When rhombohedral double perovskite Ba2BiO6Ta is calculated with PBEsol, the enthalpy of formation is -2.63 eV/atom.

We ran PBE on tin antimonide (P4/mmm, no. 123) (-0.75% uniaxial strain along [110]) and found that its average volume per atom is 29.6 A^3/atom. In experiments on unstrained SnSb (Fm-3m), the volume is 28.79 Å³/atom (diffraction).

When PbV3 (P63/mmc, no. 194) (+0.5% biaxial strain in the (0001) plane) is calculated with r²SCAN, the lattice strain perpendicular to the (0001) planes is -0.331 %.

When CN2Ta3 (Imm2, no. 44) (Imm2 order with 33% unlike pairs) is calculated with revTPSS (remark: doubtful: it includes the strain energy of another functional's geometry), the energy per atom referenced to the Imm2-ordered phase with 50% unlike pairs is 0.873 meV per atom.

We ran MACE-MPA-0+D3(BJ) (machine-learned potential) on AlGa2In3Sb6 (Cm, no. 8) and found that its enthalpy of formation is -0.06 eV/atom.

When In2B2P3As (Pm) is calculated with PET-OMat-S (machine-learned potential) (remark: without LO-TO splitting), the maximum zone-center phonon frequency (no LO-TO splitting) is 654 cm^-1.

We ran PBE on CaCdTe3Zn (P3m1, no. 156) and found that its enthalpy of formation is -0.72 eV/atom.

We ran rev-vdW-DF2 on HfPtS2Se2 (P2/m, no. 10) (remark: doubtful) and found that its electron band mass is 0.45 m0.